{"formula": "hexagonal C2 Cr1 Mg1 N2 Y2", "sg": "P63/mmc", "xc": "GGA-PBEsol", "net magnetization [μB/atom]": 0.00}
{"formula": "orthorhombic Ni2 O4 Pt1", "sg": "P2221", "xc": "r2SCAN+U", "calculated density [g/cm³]": 8.17, "signed distance to the hull of all other phases (positive above) [meV per atom]": 30}
{"formula": "tetragonal I1 O4 P1", "sg": "I-4", "xc": "r²SCAN", "incompressibility [GPa]": 50}
{"formula": "tetragonal Ba4 Co1 S5", "sg": "P4/mmm", "xc": "r²SCAN", "net magnetization [μB/atom]": 0.00}
{"formula": "CaPtGa2O5", "sg": "P21/m", "xc": "r²SCAN", "calculated direct band gap [eV]": 2.43}
{"formula": "triclinic Ni1 O5 Sn2", "sg": "P-1", "xc": "r2SCAN+U+rVV10", "formation energy from the elements [eV per atom]": -1.71}
{"formula": "triclinic Cs9 In5 O26 Si7", "sg": "P1", "xc": "r2SCANh", "mean atomic volume [Å^3/atom]": 16.9}
{"formula": "GaAl(OH)2F4", "sg": "Imma", "xc": "HSE", "formation energy from the elements [eV per atom]": -2.49}
{"formula": "cubic Co1 H6 Na2 V1", "sg": "Fm-3m", "xc": "r2SCAN+rVV10", "mean atomic volume [Å^3/atom]": 8.7}
{"formula": "cubic Hf1 Ti1", "sg": "Pm-3m", "case": "double counting: fixed, bands: pbesol, kelvin: 600", "xc": "PBEsol+DMFT at 600 K with a fixed double counting, paramagnetic", "Eg (DMFT, paramagnetic) [eV]": 0.0, "DMFT mass enhancement 1/Z": 1.27, "Sommerfeld coefficient γ per formula unit from DMFT [mJ/(mol K²)]": 12.1, "largest persistent on-site moment along one axis in the paramagnetic DMFT solution [Bohr magnetons]": 0.48, "largest DMFT instantaneous on-site magnetic moment (z component) [Bohr magnetons]": 1.71}
{"formula": "orthorhombic Fe2 S4 Zn1", "sg": "Ama2", "xc": "HSE", "formation energy from the elements [eV per atom]": -0.64}
{"formula": "TiTa2W2B4C3", "sg": "P-6m2", "xc": "GGA-PBEsol", "net magnetization [μB/atom]": 0.00}
{"formula": "rhombohedral ordered CuTe0.2S0.8", "sg": "R3m", "xc": "r2SCAN+rVV10", "formation energy from the elements [eV per atom]": -0.23}
{"formula": "Li2Ca2NdLuF12", "sg": "P3", "case": "(10-10) surface, another cut", "xc": "r²SCAN", "γ_surf [J/m²]": 0.75}
{"formula": "monoclinic Ir1 Os1 Ti3", "sg": "C2/m", "xc": "GGA-PBEsol", "net magnetization [μB/atom]": 0.00}
{"formula": "monoclinic O2 V1", "sg": "C2/c", "xc": "r2SCAN+U", "calculated direct band gap [eV]": 1.02}
{"formula": "Bi2Se3", "sg": "P21/c", "xc": "r2SCAN+rVV10", "incompressibility [GPa]": 33, "expt.": "Bi2Se3 (R-3m): bulk modulus 32.9 GPa (powder, equation-of-state fit)"}
{"formula": "monoclinic As2 B4 C4 Ca3 Fe2", "sg": "C2", "xc": "r²SCAN", "incompressibility [GPa]": 108}
{"formula": "Mn2CrSbS6", "sg": "Cm", "xc": "r2SCAN+U+rVV10", "calculated density [g/cm³]": 3.95, "signed distance to the hull of all other phases (positive above) [meV per atom]": 58, "electronic density of states at the Fermi level N(EF) [per eV per atom]": 0.16}
{"formula": "trigonal K3 Nb2 O9 Os1", "sg": "P-3m1", "xc": "HSE", "calculated E_gap [eV]": 1.37}
{"formula": "BaMn3FeF11", "sg": "R3c", "xc": "r²SCAN", "modulus of rigidity (G) [GPa]": 22, "E-modulus [GPa]": 60}
{"formula": "tetragonal B1 Ni2 (111)", "sg": "I4/mcm", "case": "spin-unpolarized", "xc": "r²SCAN", "work function Φ [eV]": 4.95}
{"formula": "tetragonal O5 Pd1 Te2", "sg": "P-421m", "xc": "HSE06+D3", "formation energy from the elements [eV per atom]": -0.78}
{"formula": "rhombohedral Mo6 N2 S6 Ti1", "sg": "R-3", "xc": "r²SCAN", "mean atomic volume [Å^3/atom]": 16.2}